We ran rVV10 on monoclinic PtSe2 (C2/m) and found that its atomic volume is 22.6 A^3/atom. Measurements on PtSe2 (P-3m1) find a volume of 20.18 Å³/atom (diffraction).
When trigonal Sn2CoAuPd (P3m1) is calculated with r²SCAN, the E_form is -0.07 eV atom⁻¹.
When rhombohedral SnPb2Br6 (R-3m) is calculated with rSCAN (remark: doubtful: it includes the strain energy of another functional's geometry), the E_form is -1.08 eV atom⁻¹.
When MgRh2In (Fm-3m) is calculated with PET-OMAD-S (machine-learned potential), the VRH shear modulus G is 74.22 GPa, the E_Hill is 190.2 GPa, the C11 is 219.6 GPa, the C12 is 107.9 GPa, the C44 is 89.78 GPa and the ν (Hill average) is 0.281.
When monoclinic BeNa2GeSe2S2 (C2) is calculated with r²SCAN, the E_form is -0.97 eV atom⁻¹.
When triclinic SiGeO4 (P1) ((100) plane strained biaxially by -0.5%) is calculated with HSE06+BSE, the binding energy Eb of the lowest-energy direct exciton is 1.165 eV, the optical gap (lowest bright exciton) is 5.440 eV and the n at 589 nm including e–h interaction is 1.711.
We ran rMS-RPBEl on ScAgSn2 (P4/mmm) (remark: doubtful) and found that its average Fermi velocity is 5.894 10⁵ m/s.
When rhombohedral NbHfC2 (R-3m) is calculated with HSE, the N(E) within ~0.2 eV of EF is 0.269 states/eV per atom and the average Fermi velocity is 7.550 10⁵ m/s.